DFT results

Calculations on ordered Sc0.4In0.4Al0.2N (I4mm) with DFT-PBE yield a cell volume per atom of 11.6 Å³ per atom.

Calculations on ordered In0.75Al0.25N (Pm) with GFN1-xTB (tight binding) yield a cell volume per atom of 16.0 Å³ per atom.

Calculations on B1 scandium monoarsenide with DFT (LDA) yield a cell volume per atom of 19.2 Å³ per atom. In the lab, it shows a volume of 20.39 Å³/atom (diffraction).

Calculations on TiPBr (P-6m2) (-1.5% biaxial strain in the (0001) plane) with vdW-DF2 yield a cell volume per atom of 25.0 Å³ per atom.

Calculations on AlB2N3 (Cm) with rev-vdW-DF2 yield a cell volume per atom of 9.0 Å³ per atom.

With PBE+D2, we obtain for B2 iron monoaluminide a cell volume per atom of 11.5 Å³ per atom. Experiment gives it a volume of 12.32 Å³/atom (diffraction).

Calculations on CuPt-ordered InGaAs2 (R3m) with DFT-PBEsol yield a cell volume per atom of 25.5 Å³ per atom.

Calculations on ordered Mg0.5Zn0.5Se (P3m1) with DFT-PBEsol yield a cell volume per atom of 24.3 Å³ per atom.

With MACE-MPA-0+D3(BJ) (machine-learned potential), we obtain for lithium tetrachlorogallate (C2/m) a cell volume per atom of 21.2 Å³ per atom.

With DFT-PBEsol, we obtain for ZnCd2Hg3S3Te3 (Cm) (-0.5% biaxial strain in the (001) plane) a cell volume per atom of 28.3 Å³ per atom.

Calculations on aluminium (R-3m) with DFT-PBEsol yield a cell volume per atom of 23.2 Å³ per atom. Measurements on Al (Fm-3m) find a volume of 16.60 Å³/atom (diffraction).

Calculations on AlNbTe2 (P-3m1) with MACE-MPA-0 (machine-learned potential) yield a cell volume per atom of 24.2 Å³ per atom.